compound	space group	system	functional	remark	result	measured
CsKPdBr4	Pmmm	neutral Pd vacancy, 28-atom cell	B3LYP	doubtful	calculated maximum gap around the Fermi energy 2.170 eV	-
ZnMgO₂	P3m1, trigonal	-	HSE03	-	calculated maximum gap around the Fermi energy 3.262 eV; calculated HOMO-LUMO gap 3.262 eV	ZnMgO2 (alloy, P63mc): band gap = 4.5 eV (film)
Pt₄Ru	I4/mmm, tetragonal	-	PBE	without LO-TO splitting	highest-frequency Γ mode without LO–TO splitting 213 cm-1	-
wurtzite ZnS	P6₃mc, hexagonal	(112̄0) surface plane, 7.7 Å film	PBE	-	ionization potential 6.22 eV	ZnS (phase not stated): ionisation energy = 7.5 eV (photothreshold)
GaAlNP	P3m1	-	PET-OMat-S (machine-learned potential)	-	average volume per atom 15.9 Å³ per atom	-
TaMoS₃Se	P3m1, trigonal	As-for-Se substitution, 1 in 4	optB88-vdW	doubtful	DOS within ~0.4 eV of E_F 0.502 states/eV per atom	-
monoclinic CrCl₃	-	-	rev-vdW-DF2	-	cell length a 5.950 angstrom; unit cell dimension b 10.30 angstrom; lattice constant c 6.049 angstrom; mass density 2.994 g/cm^3; average nearest-neighbor distance 2.341 angstrom; lattice angle β of the conventional cell 108.6 deg	a = 5.96, b = 10.319, c = 6.116 Å (monoclinic, powder, 293 K, neutron diffraction, on the paper's own axes); CrCl3 (hexagonal): density = 2.87 g/cm³ (298 K)
Ga₆TaY	I4mm, tetragonal	-	PET-MAD-S 1.6 (machine-learned potential)	doubtful: it relaxed to a cell whose proportions differ from the given one's by over 8%	elastic constant C44 58.20 GPa; polycrystalline Poisson's ratio ν (Hill average) 0.263; longitudinal wave velocity of the polycrystalline aggregate 4.373 km/s; isotropic aggregate V_S 2.479 km/s; elastic Debye temperature θ_D 314.0 K	-
GaIn₂PAs₂	Imm2, orthorhombic	-	MACE-MPA-0 (machine-learned potential)	-	heat of formation -0.27 eV per atom	-
AlAs	Imm2, orthorhombic	under -1.6% of biaxial strain in the (110) plane	PBE	-	calculated maximum gap around the Fermi energy 1.212 eV; calculated HOMO-LUMO gap 1.212 eV	unstrained AlAs (phase not stated): band gap = 2.2 eV (at 0 or 4 K)
TaSi2C3	P3m1	-	PBEsol	-	DOS within ~0.4 eV of E_F 0.319 states/eV per atom	-
WC-type MoN	P-6m2	-	MACE-MPA-0 (machine-learned potential)	-	average volume per atom 9.9 Å³ per atom	MoN (P63mc): volume = 10.01 Å³/atom (diffraction)